First-principles data

HSE06@PBE run on WS2 in P63/mmc, sheet, 4 layers finished: electron affinity = 3.75 eV; vs measured: WS2 (R3m): electron affinity 3.62 eV (film, 1 layer, inverse photoemission with UPS)
PW91 run on Mg2PdAg in Cmmm, Cd substituting for Ag, under +1.2% of biaxial strain in the (110) plane, 1 in 8 finished: density of states within about 0.4 eV of the Fermi level = 0.342 states/eV per atom
LDA run on hexagonal SrAlSi in P-6m2, hexagonal, In_Al, 1 in 8 finished: density of states within about 0.4 eV of the Fermi level = 0.402 states/eV per atom
PW91 run on FeCoNi2 in Pmmm (remark: doubtful: it includes the strain energy of another functional's geometry) finished: energy of formation = -0.04 eV/atom
PW91 run on TaVC in P3m1, (11-20) surface, 4.5 Å film (remark: doubtful: it includes the strain energy of another functional's geometry) finished: surface energy = 3.23 J/m2
GGA-PBE run on rhombohedral HfNbW2C3 in R3m, rhombohedral finished: volume = 12.3 Å³/atom
HSE03 run on rhombohedral ordered Cd0.5Hg0.5S0.5Se0.5 in R3m, rhombohedral finished: calculated smallest direct gap = 0.562 eV
GGA-PBEsol run on trigonal Ga2AlP2As in P3m1, trigonal finished: lattice constant a = 3.902 Å, lattice constant c = 9.566 Å
GGA-PBEsol run on Ta2BP in R-3m finished: density of states within about 0.2 eV of the Fermi level = 0.373 states/eV per atom, mean Fermi velocity = 4.511 10⁵ m/s, shear modulus (Hill average) = 132.3 GPa, Young's modulus (Hill average) = 330.9 GPa, elastic constant C11 = 386.3 GPa, elastic constant C12 = 110.6 GPa
GGA-PBEsol run on monoclinic PdPtGeSi in Pm, monoclinic (remark: doubtful: it includes the strain energy of another functional's geometry) finished: energy of formation = -0.55 eV/atom
r²SCAN run on KNb4O5F in P4/mmm, C substituting for O (4-fold site), 1 in 15 finished: lattice constant a = 4.162 Å, lattice constant c = 8.402 Å, mean distance from the doped site to its 4 nearest neighbours = 2.060 Å, change in volume per atom = 0.359 %
LDA run on CuPt-ordered In0.5Ga0.5Sb, (11-20) surface plane, 4.5 Å film finished: ionization energy = 4.90 eV
GGA-PBEsol run on rhombohedral LaYGeI2 in R3m, rhombohedral, ultrathin sheet, 1 layer (remark: doubtful) finished: electron affinity = 4.77 eV
GGA-PBEsol run on trigonal In2AlAsSb2 in P3m1, trigonal, (11-20) surface plane, 4.5 Å film (remark: doubtful: it includes the strain energy of another functional's geometry) finished: surface energy = 0.46 J/m2
r²SCAN run on ScZnAlO4 in R3m, Si substituting for Al, 1 in 4 finished: calculated widest gap near the Fermi level = 3.593 eV, calculated gap between filled and empty levels = 0.000 eV
GGA-PBEsol run on tetragonal TiCrN2 in P4/mmm, tetragonal, (1 1 0) surface plane, 4.2 Å film finished: surface energy = 1.35 J/m2